Relaxed structures from a DFT study of Sr on Y's site in Y2O3 (Ia-3)

They can include metastable forms and reference structures, such as a clean host or a free molecule. Learned potentials proposed many of the starting structures, and made any amorphous part.

A periodic cell (O48SrY31, charge +1), relaxed in r2SCAN with forces of up to 0.15 eV/Å left:
80
Lattice="0 0 -10.6087 0 10.6087 0 10.6087 0 0" pbc="T T T"
Sr 10.576 0.023 -10.583
Y 0.072 5.246 -10.528
Y 7.9 7.69 -10.499
Y 2.717 8.179 -10.483
O 3.783 1.367 -9.567
O 6.796 3.933 -9.57
O 1.536 6.6 -9.495
O 8.997 9.188 -9.397
O 9.425 1.607 -9.181
O 1.073 3.768 -9.238
O 9.22 6.316 -9.159
O 6.337 6.798 -9.218
O 4.307 9.091 -9.223
O 6.638 1.038 -9.146
O 3.949 4.262 -9.139
O 1.459 9.421 -9.045
Y 5.299 2.644 -8.314
Y 10.598 7.944 -8.272
Y 7.617 5.29 -7.965
Y 2.991 10.585 -7.959
Y 8.261 0.032 -7.945
Y 2.346 5.272 -7.936
Y 10.586 2.644 -7.629
Y 5.323 7.958 -7.593
O 1.373 1.041 -6.832
O 9.229 4.261 -6.81
O 3.938 6.35 -6.792
O 6.683 9.565 -6.778
O 4.266 1.494 -6.697
O 6.343 3.806 -6.692
O 1.046 6.785 -6.659
O 9.582 9.105 -6.627
O 1.483 3.923 -6.358
O 9.126 1.378 -6.322
O 6.816 6.676 -6.339
O 3.82 9.23 -6.336
Y 2.659 2.338 -5.365
Y 5.322 0.009 -5.332
Y 10.604 0.035 -5.326
Y 7.952 2.972 -5.338
Y 0.009 5.268 -5.337
Y 5.3 5.304 -5.326
Y 2.683 7.604 -5.321
Y 7.935 8.318 -5.302
O 6.786 1.387 -4.277
O 3.811 3.937 -4.279
O 9.094 6.663 -4.197
O 1.521 9.248 -4.191
O 1.071 1.536 -3.99
O 9.543 3.801 -3.962
O 3.952 1.074 -3.854
O 1.393 6.324 -3.863
O 4.279 6.797 -3.923
O 6.33 9.133 -3.922
O 6.669 4.247 -3.828
O 9.229 9.582 -3.821
Y 0.009 7.945 -3.219
Y 5.298 2.659 -3.013
Y 2.421 0.121 -2.763
Y 7.603 0.04 -2.66
Y 8.216 5.218 -2.743
Y 3.007 5.309 -2.659
Y 0.022 2.679 -2.352
Y 5.308 7.966 -2.3
O 9.161 1.212 -1.607
O 1.392 4.29 -1.485
O 6.811 6.402 -1.489
O 3.768 9.502 -1.473
O 6.291 1.495 -1.394
O 4.283 3.825 -1.4
O 1.6 1.397 -1.196
O 9.119 4.075 -1.07
O 10.079 7.32 -1.104
O 0.589 8.348 -1.107
O 3.873 6.657 -1.037
O 6.76 9.256 -1.039
Y 5.27 0.017 -0.005
Y 7.936 2.347 -0.027
Y 2.68 2.982 -0.037
Y 5.336 5.286 -0.006

A periodic cell (O96SrY63, charge +1), relaxed in r2SCAN with forces of up to 0.11 eV/Å left:
160
Lattice="-10.6087 -10.6087 0 -10.6087 0 -10.6087 0 -10.6087 -10.6087" pbc="T T T"
O -12.209 -12.036 -19.991
O -14.881 -14.405 -19.825
O -17.276 -16.937 -19.742
Y -13.606 -15.915 -18.552
Y -12.943 -10.577 -18.532
Y -15.916 -13.249 -18.21
Y -10.615 -7.96 -18.237
O -17.296 -14.862 -17.405
O -14.547 -11.648 -17.383
O -9.235 -9.567 -17.411
O -16.951 -19.717 -17.292
O -14.875 -17.4 -17.293
O -11.647 -12.107 -17.229
O -19.719 -17.282 -16.967
O -14.422 -14.527 -16.95
O -12.088 -9.225 -16.916
Y -21.208 -15.955 -15.96
Y -15.918 -21.203 -15.913
Y -13.265 -18.205 -15.905
Y -15.909 -15.912 -15.909
Y -10.609 -15.897 -15.896
Y -18.539 -13.616 -15.94
Y -13.263 -12.912 -15.887
Y -10.609 -10.607 -15.898
Y -7.955 -8.299 -15.921
O -14.427 -19.824 -14.888
O -17.414 -17.284 -14.877
O -12.098 -14.524 -14.86
O -9.107 -11.976 -14.86
O -14.426 -9.222 -14.869
O -11.669 -6.81 -14.556
O -11.654 -17.389 -14.54
O -19.839 -14.895 -14.478
O -16.969 -14.417 -14.531
O -14.902 -12.085 -14.517
O -9.559 -9.094 -14.529
O -14.537 -16.944 -14.419
O -9.218 -14.857 -14.405
O -11.997 -11.64 -14.383
O -6.685 -9.559 -14.427
Y -15.918 -18.561 -13.616
Y -10.606 -13.25 -13.596
Y -18.223 -15.92 -13.266
Y -12.92 -15.897 -13.256
Y -13.62 -10.599 -13.254
Y -8.293 -10.601 -13.26
Y -2.997 -10.567 -13.275
Y -12.994 -5.389 -13.346
Y -10.599 -18.54 -12.942
Y -15.948 -13.262 -12.905
Y -5.27 -13.24 -12.917
Y -10.6 -7.947 -12.926
O -12.038 -20.058 -12.216
O -9.216 -16.926 -12.099
O -14.549 -14.849 -12.112
O -17.469 -11.704 -12.063
O -6.67 -11.657 -12.117
O -12.002 -9.515 -12.103
O -9.236 -6.331 -12.094
O -11.662 -14.393 -11.981
O -9.56 -12.088 -11.984
O -14.893 -9.101 -11.989
O -4.295 -9.114 -11.999
O -6.354 -6.798 -11.999
O -12.097 -17.254 -11.653
O -6.741 -14.523 -11.654
O -14.483 -11.972 -11.65
O -9.122 -9.215 -11.658
O -12.104 -6.569 -11.67
O -11.151 -3.302 -11.725
O -10.035 -2.272 -11.718
O -17.407 -14.562 -11.636
O -3.786 -11.964 -11.647
Y -7.953 -18.212 -10.633
Y -15.902 -15.928 -10.617
Y -10.613 -15.904 -10.617
Y -13.277 -13.59 -10.612
Y -7.945 -12.912 -10.616
Y -15.953 -10.591 -10.607
Y -10.607 -10.594 -10.618
Y -5.302 -10.596 -10.616
Sr -0.029 -10.594 -10.574
Y -13.272 -8.277 -10.612
Y -2.658 -8.279 -10.632
Y -7.934 -7.622 -10.616
Y -15.892 -5.3 -10.607
Y -18.516 -13.029 -10.47
Y -10.539 -5.358 -10.515
Y -13.303 -2.919 -10.492
O -9.108 -14.525 -9.571
O -12.111 -11.967 -9.58
O -17.429 -9.228 -9.556
O -6.806 -9.232 -9.576
O -14.416 -6.674 -9.562
O -3.817 -6.677 -9.575
O -9.084 -4.005 -9.486
O -9.554 -17.408 -9.244
O -14.875 -14.426 -9.231
O -16.913 -12.116 -9.224
O -6.346 -12.101 -9.229
O -11.668 -9.09 -9.241
O -1.164 -9.019 -9.169
O -9.552 -6.824 -9.223
O -11.995 -4.298 -9.154
O -11.993 -14.853 -9.12
O -9.232 -11.641 -9.13
O -14.548 -9.56 -9.142
O -3.957 -9.57 -9.117
O -6.678 -6.353 -9.117
O -9.153 -1.186 -9.026
Y -10.61 -13.251 -8.318
Y -15.922 -7.952 -8.301
Y -5.299 -7.959 -8.315
Y -10.622 -2.664 -8.248
Y -8.297 -15.91 -7.978
Y -12.926 -10.596 -7.976
Y -7.614 -10.605 -7.975
Y -2.992 -5.309 -7.977
Y -18.226 -10.622 -7.937
Y -8.271 -5.328 -7.91
Y -10.626 -7.95 -7.611
Y -5.285 -2.65 -7.602
O -14.524 -11.644 -6.8
O -9.233 -9.556 -6.825
O -11.986 -6.334 -6.796
O -1.382 -6.347 -6.808
O -6.667 -4.255 -6.791
O -9.578 -14.408 -6.685
O -11.644 -12.093 -6.689
O -6.346 -9.11 -6.696
O -4.264 -6.799 -6.688
O -9.552 -3.821 -6.65
O -12.108 -9.221 -6.356
O -6.811 -11.973 -6.339
O -9.131 -6.684 -6.343
O -3.791 -3.93 -6.344
O -6.778 -1.38 -6.34
Y -7.949 -8.264 -5.354
Y -13.285 -12.893 -5.33
Y -10.619 -10.56 -5.34
Y -5.284 -10.603 -5.329
Y -2.653 -7.636 -5.339
Y -5.313 -5.293 -5.327
Y -7.952 -2.981 -5.291
O -6.792 -6.669 -4.272
O -9.099 -11.969 -4.2
O -1.519 -3.943 -4.205
O -9.548 -9.083 -3.991
O -11.983 -11.636 -3.855
O -6.317 -3.806 -3.922
O -4.253 -1.485 -3.937
O -6.656 -9.534 -3.838
O -3.936 -6.354 -3.821
Y -10.607 -13.269 -3.233
Y -5.306 -7.942 -3.001
Y -8.201 -10.487 -2.757
Y -7.599 -5.284 -2.65
O -3.782 -4.216 -1.472
O -6.32 -6.774 -1.387
O -9.005 -9.215 -1.184

A periodic cell (O48SrY31, charge +1), relaxed in HSE06 with forces of up to 0.28 eV/Å left:
80
Lattice="0 0 -10.6087 0 10.6087 0 10.6087 0 0" pbc="T T T"
Sr 10.571 0.021 -10.584
Y 0.078 5.251 -10.529
Y 7.9 7.685 -10.5
Y 2.717 8.185 -10.483
O 3.786 1.368 -9.568
O 6.79 3.931 -9.572
O 1.54 6.6 -9.49
O 8.992 9.185 -9.391
O 9.424 1.607 -9.179
O 1.072 3.772 -9.24
O 9.222 6.318 -9.166
O 6.34 6.797 -9.215
O 4.306 9.091 -9.222
O 6.638 1.037 -9.149
O 3.947 4.258 -9.14
O 1.463 9.418 -9.053
Y 5.301 2.643 -8.32
Y 10.599 7.946 -8.275
Y 7.614 5.289 -7.967
Y 2.996 10.585 -7.959
Y 8.261 0.034 -7.945
Y 2.344 5.27 -7.934
Y 10.585 2.644 -7.627
Y 5.321 7.957 -7.587
O 1.373 1.04 -6.831
O 9.228 4.263 -6.805
O 3.937 6.349 -6.786
O 6.682 9.565 -6.772
O 4.264 1.49 -6.701
O 6.345 3.81 -6.696
O 1.045 6.782 -6.658
O 9.582 9.109 -6.625
O 1.481 3.919 -6.361
O 9.129 1.381 -6.324
O 6.814 6.68 -6.34
O 3.821 9.227 -6.335
Y 2.66 2.331 -5.364
Y 5.319 0.01 -5.331
Y 10.602 0.038 -5.326
Y 7.952 2.978 -5.339
Y 0.011 5.265 -5.336
Y 5.304 5.302 -5.325
Y 2.686 7.597 -5.319
Y 7.932 8.324 -5.301
O 6.783 1.39 -4.279
O 3.814 3.933 -4.281
O 9.099 6.667 -4.191
O 1.516 9.245 -4.184
O 1.071 1.53 -3.986
O 9.542 3.807 -3.957
O 3.948 1.071 -3.853
O 1.394 6.325 -3.866
O 4.281 6.791 -3.92
O 6.328 9.137 -3.918
O 6.675 4.248 -3.827
O 9.23 9.581 -3.822
Y 0.009 7.945 -3.234
Y 5.299 2.659 -3.02
Y 2.411 0.122 -2.759
Y 7.598 0.039 -2.659
Y 8.227 5.22 -2.739
Y 3.014 5.308 -2.659
Y 0.021 2.679 -2.345
Y 5.308 7.967 -2.297
O 9.156 1.215 -1.606
O 1.396 4.291 -1.48
O 6.817 6.401 -1.485
O 3.76 9.503 -1.47
O 6.289 1.491 -1.397
O 4.287 3.83 -1.403
O 1.596 1.395 -1.197
O 9.126 4.078 -1.069
O 10.085 7.327 -1.125
O 0.572 8.338 -1.123
O 3.876 6.662 -1.034
O 6.756 9.253 -1.036
Y 5.269 0.016 -0.006
Y 7.937 2.343 -0.025
Y 2.683 2.985 -0.037
Y 5.336 5.288 -0.005

A periodic cell (O48SrY31, charge +1), relaxed in DD-RSH-CAM with forces of up to 0.19 eV/Å left:
80
Lattice="0 0 -10.6087 0 10.6087 0 10.6087 0 0" pbc="T T T"
Sr 10.567 0.017 -10.583
Y 0.087 5.254 -10.531
Y 7.897 7.685 -10.492
Y 2.719 8.184 -10.481
O 3.791 1.369 -9.565
O 6.788 3.928 -9.567
O 1.541 6.604 -9.484
O 8.992 9.181 -9.384
O 6.642 1.047 -9.151
O 9.417 1.605 -9.179
O 1.07 3.778 -9.238
O 9.223 6.32 -9.171
O 6.346 6.789 -9.214
O 4.299 9.093 -9.218
O 3.943 4.255 -9.147
O 1.463 9.411 -9.052
Y 5.295 2.645 -8.32
Y 10.598 7.945 -8.267
Y 7.615 5.292 -7.963
Y 2.995 10.584 -7.958
Y 8.264 0.029 -7.944
Y 2.34 5.271 -7.934
Y 10.585 2.643 -7.628
Y 5.326 7.958 -7.587
O 1.376 1.043 -6.828
O 9.225 4.256 -6.803
O 3.934 6.355 -6.782
O 6.687 9.564 -6.765
O 4.261 1.482 -6.703
O 6.353 3.813 -6.699
O 1.048 6.777 -6.662
O 9.579 9.116 -6.627
O 1.475 3.918 -6.364
O 9.13 1.387 -6.328
O 6.806 6.684 -6.343
O 3.828 9.221 -6.341
Y 2.66 2.333 -5.37
Y 5.318 0.005 -5.329
Y 10.599 0.04 -5.326
Y 7.954 2.979 -5.333
Y 0.011 5.268 -5.339
Y 5.301 5.303 -5.327
Y 2.684 7.596 -5.318
Y 7.934 8.325 -5.301
O 6.775 1.391 -4.279
O 3.819 3.932 -4.278
O 9.102 6.665 -4.186
O 1.513 9.249 -4.183
O 1.079 1.53 -3.988
O 9.542 3.811 -3.957
O 3.948 1.079 -3.86
O 1.399 6.327 -3.874
O 4.277 6.786 -3.917
O 6.334 9.142 -3.913
O 6.672 4.244 -3.836
O 9.222 9.579 -3.83
Y 0.011 7.946 -3.23
Y 5.3 2.66 -3.018
Y 2.418 0.127 -2.766
Y 7.595 0.047 -2.661
Y 8.219 5.213 -2.745
Y 3.018 5.308 -2.658
Y 0.017 2.68 -2.344
Y 5.307 7.966 -2.295
O 9.152 1.219 -1.602
O 1.404 4.286 -1.477
O 6.819 6.404 -1.48
O 3.762 9.503 -1.464
O 6.29 1.484 -1.4
O 4.279 3.831 -1.405
O 1.592 1.4 -1.206
O 9.139 4.08 -1.079
O 10.1 7.332 -1.124
O 0.554 8.317 -1.118
O 3.883 6.664 -1.032
O 6.751 9.25 -1.038
Y 5.274 0.017 -0.003
Y 7.935 2.344 -0.028
Y 2.68 2.986 -0.036
Y 5.336 5.282 -0.009
